crystal; space group; system; theory; remark; computed band gap [eV]; measured
β-SnS; -; -1.5% (100) biaxial strain, out-of-plane dimension fixed; DFT (PBEsol); -; 0.00; unstrained SnS (orthorhombic, Pnma): band gap 1.08 eV
WSn2SiO8; R3m, #160; under 2 GPa pressure; DFT-LDA; -; 1.81; -
CuAu-ordered Ga0.5In0.5P; -; under 1.5 GPa pressure; WC; -; 0.90; Ga0.5In0.5P (alloy, F-43m) at ambient pressure: band gap 1.85 eV (direct)
hexagonal BN; -; -2.4% strain along [11-20], no Poisson relaxation; SCAN; -; 4.10; unstrained BN (hexagonal, P63/mmc): band gap 6.4 eV (approximate)
SnZrSr2O6; P4/mbm, #127; -; DFT (r2SCAN); -; 3.69; -
ordered Ge0.5Sn2.5N4; Pm, #6; -; optB86b-vdW; doubtful: the gap is so narrow that the bands may be crossed or inverted; 0.11; -
ordered Cs0.5Li0.5NbO3; R3m, #160; -; PBE0@PBE; -; 5.51; -
SiO2; Fddd, #70; -; HSE06@PBE; -; 7.45; SiO2 (amorphous, fused silica): band gap 9.0 eV (298 K)
SnBr2; Pnma, #62; -2.4% (001) biaxial strain; rev-vdW-DF2; -; 2.34; unstrained SnBr2 (Pnma): band gap 3.4 eV
PdNi7; Fm-3m, #225; -; DFT (r2SCAN); -; 0.00; -
Ta2CaO6; P42/mnm, #136; +0.8% (100) biaxial strain; PBE0@PBE; -; 5.05; unstrained Ta2CaO6 (phase not stated): band gap 4.0 eV
MoVTaO8; P1, #1; -; PBE0; doubtful: the cell's symmetry or starting geometry may have kept it from a lower structure; 3.09; -
SbSI; Pnma, #62; +2.25% uniaxial strain parallel to [001]; DFT-LDA; -; 1.43; unstrained SbSI (paraelectric, Pnma): optical gap 1.95 eV (300 K, optical absorption edge)
γ-Li3AsO4; -; +1.5% (001) biaxial strain; PBE0@PBE; -; 6.73; -
Al2InSb3; P3m1, #156; under 4.5 GPa pressure; HSE06@PBE; -; 1.41; -
WMoS4; P-3m1; -3% biaxial strain in the (0001) plane, other dimensions held; DFT-LDA; -; 0.72; unstrained WMoS4 (alloy, P63/mmc): band gap 1.4 eV (photoluminescence at ambient conditions)
ordered Sn0.75Si0.25O2; C2/m, #12; +1% (001) biaxial strain; HSE06@PBE; -; 3.07; -
MoS2; -; two-dimensional crystal, +4.5% in-plane biaxial strain; hybrid DFT (HSE06); -; 1.35; -
Mo3SSe5; P3m1, #156; -; rev-vdW-DF2; -; 0.00; -
MgSiSb2; I-42d; -; HSE06@PBE; -; 1.41; -
AlScLu2O6; P4/mmm, #123; -; MS2; -; 2.74; -
dyscrasite (Ag3Sb); Pmm2, #25; -; r2SCAN+rVV10; -; 0.00; Ag3Sb (phase not stated): band gap 0 eV (metallic, no gap)
AlGa2P3; P3m1, #156; +1% uniaxial strain parallel to [0001]; PBE0@PBE; -; 2.87; -
SnTiO3; Amm2; at 2.5 GPa; DFT (r2SCAN); -; 1.32; SnTiO3 (R-3) at ambient pressure: band gap 1.82 eV (powder, diffuse reflectance)
cubic PbCsCl3; Pm-3m, #221; -; HSE06@PBE; -; 2.91; -
RuNbO4; Cmmm, #65; -0.5% (010) biaxial strain; DFT (PBEsol); -; 0.00; -
Y3LaO6; R3, #146; -; RPBE; -; 4.48; -
LiPSe2; Cm; on the lattice of LiAsSe2; DFT-LDA; -; 0.26; -
ordered Mg2Ge0.5Si0.5O4; P3m1, #156; +1.5% (0001) biaxial strain; HSE06@PBE; -; 5.51; -
ordered Hf0.5Zr0.5O2; Pc, #7; +0.5% uniaxial strain parallel to [100]; DFT (PBE); -; 3.81; -
In3BAs4; R3m, #160; -; DFT (PBEsol); -; 0.00; -
ordered In0.5Ga0.5N; P-4m2, #115; +5.4% [110]/[001] shear strain; GW (G0W0@PBE); -; 0.80; In0.5Ga0.5N (alloy, wurtzite, P63mc): band gap 1.75 eV (film, 295 K, optical absorption)